Crystal & Symmetry & Case & Functional & Remark & Calculated band gap [eV] & measured \\
\hline
AgCuZnSiSe4 & I-4 & - & PBEsol & - & 0.7 & - \\
In$_{4}$N$_{2}$PAs & I$\bar{4}$2m, no. 121 & - & HISS & - & 0.0 & - \\
VNbP$_{2}$ & Pmc2$_{1}$, no. 26 & cell parameters taken from VWP$_{2}$ & HSE06 & - & 0.0 & - \\
Mo$_{5}$Al & P2/m, no. 10 & - & HSEsol+SOC & - & 0.0 & - \\
BaSr2CaSe4 & Cmmm & - & HSE06 & - & 2.9 & - \\
Ag$_{2}$HgGeS$_{2}$Te$_{2}$ & Fmm2, no. 42 & cell parameters taken from Ag$_{2}$HgSnS$_{2}$Te$_{2}$ & SOGGA & - & 0.0 & - \\
MgCdZn$_{2}$TeSe$_{3}$ & Cm, no. 8 & [010]–[001] shear strain: +2.25% & DD-r2SCANH & - & 2.6 & - \\
In$_{2}$HgTe$_{2}$ & P2$_{1}$/m, no. 11 & - & HSE06 & - & 0.0 & - \\
4H-Ag & P63/mmc & -1.2% uniaxial strain along [11-20] & PBEsol & - & 0.0 & unstrained Ag (phase not stated): band gap 0 eV (a metal, no gap) \\
Hf$_{2}$Ge & I4/mcm, no. 140 & -1% isotropic strain within the (001) plane & HISS & - & 0.0 & unstrained Hf2Ge (I4/mcm): band gap 0 eV (metallic, no gap) \\
Co2HfSi2 & I4/mmm & - & HSE06 & - & 0.0 & - \\
Na2HgS2 & I4/mmm & on the lattice of Na2HgSe2 & DD-RSH-CAM & - & 3.7 & - \\
CaAuF5 & P-1 & -1% biaxial strain in the (001) plane & rSCAN & - & 2.9 & - \\
Na$_{2}$SiSeO$_{6}$ & R3, no. 146 & +0.75% isotropic strain within the (11$\bar{2}$0) plane & evGW0@r2SCAN & - & 6.3 & - \\
VAl$_{5}$ & P6$_{3}$22, no. 182 & - & HSE06 & - & 0.0 & - \\
MgHg$_{3}$Se$_{4}$ & P$\bar{4}$3m, no. 215 & cell parameters taken from MgHg$_{3}$S$_{4}$ & evGW0@r2SCAN & - & 0.9 & - \\
TiPtS$_{2}$Se$_{2}$ & P$\bar{3}$m1, no. 164 & at 3 GPa & HISS & doubtful & 0.3 & - \\
InCuAsO$_{4}$ & I$\bar{4}$, no. 82 & cell parameters taken from AgCuAsO$_{4}$ & HSE06 & doubtful: it relaxed to a cell whose proportions differ from the given one's by over 8% & 0.0 & - \\
Ga2Al3N5 & I4/mmm & +1.2% shear strain between [110] and [001] & HSE06 & - & 3.4 & Al0.6Ga0.4N (alloy, wurtzite, P63mc): band gap 4.72 eV (film, 295 K, optical transmission) \\
Ga$_{2}$Al$_{3}$P$_{3}$As$_{2}$ & Imm2, no. 44 & cell parameters taken from Ga$_{2}$Al$_{3}$P$_{3}$Sb$_{2}$ & mBEEF & doubtful: the cell isn't fully relaxed & 1.8 & - \\
Ca$_{2}$LaAgF$_{8}$ & I4/mmm, no. 139 & - & HSE06 & - & 5.5 & - \\
CsInBr3 & Fm-3m & on the lattice of CsInCl3 & r2SCAN & doubtful: the cell isn't fully relaxed & 0.0 & - \\
Ba$_{2}$AgCuAl$_{6}$ & R$\bar{3}$m, no. 166 & - & HSE06 & - & 0.0 & - \\
NaSbS$_{2}$ & R3m, no. 160 & - & LC-ωPBE & - & 5.6 & NaSbS2 (monoclinic, C2/c): band gap 1.73 eV (powder, 300 K, UV-Vis diffuse reflectance) \\